Simulation summary

With DFT (PBEsol), we obtain for Rb2InBiBr6 (R3) (remark: doubtful) a static k value of 16.4. Calculations on TiSi2C3 (P3m1, no. 156) with LAK (remark: doubtful) yield an electron effective mass m* of 0.73 m₀. With r2SCAN+D3(BJ), we obtain for SbSeS (Cm, no. 8) an average nearest-neighbor distance for selenium atoms of 2.405 Å and an average nearest-neighbor distance for sulfur atoms of 2.346 Å. With DFT (PBEsol), we obtain for Ba5SeS3Te (Cm, no. 8) (remark: doubtful) a harmonic mean of the directional hole effective masses of 0.487 m₀. Calculations on HgZn4STe4 (R3m) with r2SCAN meta-GGA yield a minimum optical phonon frequency ω_min at the Γ point (imaginary modes negative) of 19.17 cm⁻¹. With r2SCAN meta-GGA, we obtain for HfTaCd (P4/nmm, no. 129) a D_calc of 12.90 g/cm³, a mean distance to the closest neighbouring atom of 2.905 Å, an a-axis lattice constant of 3.369 Å, a lattice constant c of 10.70 Å and a mean distance d_avg of the 14 nearest atoms from the Cd site of 3.230 Å. Calculations on CdNiC2O6 (R-3, no. 148) (+2% biaxial strain in the (0001) plane) with SevenNet-0 (machine-learned potential) yield a minimum optical phonon frequency ω_min at the Γ point (imaginary modes negative) of 117.1 cm⁻¹. Calculations on Cd2Zn3SeTe4 (R3m, no. 160) with r2SCAN meta-GGA yield a calculated minimum direct band gap of 1.019 eV. Calculations on Sr2IrNiO6 (I4/m, no. 87) with r2SCAN meta-GGA yield a formation energy per atom of -1.93 eV/atom. With r2SCAN0, we obtain for SrThCl6 (R-3, no. 148) a calculated minimum direct band gap of 7.836 eV. With r2SCAN+SOC, we obtain for PbS2 (lead(IV) sulfide) (I4/mcm, no. 140) (+2.4% uniaxial strain along [100]) a strain energy of 1.378 meV per atom and a σ_uniaxial (tensile > 0) of 0.782 GPa. With HSE06 hybrid DFT, we obtain for InGaO3 II a minimum optical phonon frequency ω_min at the Γ point (imaginary modes negative) of 86.84 cm⁻¹. Calculations on In2Al3GaP4Sb2 (Cm, no. 8) with HSE06 hybrid DFT yield an electron effective mass m* of 0.15 m₀. With DFT (PBEsol), we obtain for YTiNO2 (I212121, no. 24) a minimum optical phonon frequency ω_min at the Γ point (imaginary modes negative) of 34.15 cm⁻¹, an average electronic part of the relative permittivity of 8.120 and a direction-averaged n(0) of 2.850. With HSE12, we obtain for hexagonal close-packed lutetium a mean density of states in a window of roughly ±0.2 eV centred on EF of 1.466 states/eV per atom and an avg. Fermi velocity vF of 3.389 10⁵ m/s. With DFT (PBEsol), we obtain for CsRb2KH4 (P4/mmm, no. 123) an average volume per atom of 26.6 A^3/atom. Calculations on Ag2GeS3 (Cmc21) with DFT (PBEsol) yield a minimum optical phonon frequency ω_min at the Γ point (imaginary modes negative) of 31.37 cm⁻¹, an orientation-averaged phonon thermal conductivity at 300 K of 0.651 W/(m·K) and an isotropic average of the lattice thermal conductivity tensor at 300 K in the absence of isotopic disorder of 0.654 W/(m·K). Measurements on Ag2GeS3 (Cmc21) find a thermal conductivity of 0.26 W/(m K) (polycrystal, 91% dense, 300 K, PPMS thermal transport). Calculations on Hf4NbMo (Cmmm, no. 65) with r2SCAN meta-GGA yield an average volume per atom of 20.3 A^3/atom. With r2SCAN meta-GGA, we obtain for ZnScZr2 (P4mm, no. 99) (remark: doubtful: two programs disagree under PBEsol) a ρλ along the c-axis of 42.66 10⁻¹⁶ Ω m². Calculations on MgHf2Au3 (P4/mmm, no. 123) (at 10 GPa) with optB86b-vdW yield a mean density of states in a window of roughly ±0.2 eV centred on EF of 0.706 states/eV per atom. Calculations on TiCrNiAl (F-43m, no. 216) with LAK yield a net magnetization of 1.25 μB per atom. With PET-OMat-S (machine-learned potential), we obtain for Sc6Co4NiPd (I4/mmm, no. 139) a polycrystalline transverse sound velocity of 2.748 km/s and a Debye characteristic temperature from elastic data of 364.6 K. Calculations on PdNiTe4 (P2/m, no. 10) (+2.25% shear strain between [001] and [010]) with rVV10 (remark: without LO-TO splitting) yield a highest optical phonon frequency at Γ of 197 cm⁻¹. With DFT-LDA, we obtain for Li2CoSnS4 (I-42m, no. 121) a largest atomic spin magnetic moment of 2.249 Bohr magnetons.